* Ta2Zr4C3 [P3m1]: PBEsol lowest Γ-point phonon frequency excluding acoustic modes (imaginary reported as negative) -58.87 cm^-1
* t-HfO2: PET-MAD-S 1.6 (machine-learned potential) cell volume per atom 11 Å3/atom; vs experiment: HfO2 (P21/c): volume = 11.53 Å³/atom (diffraction)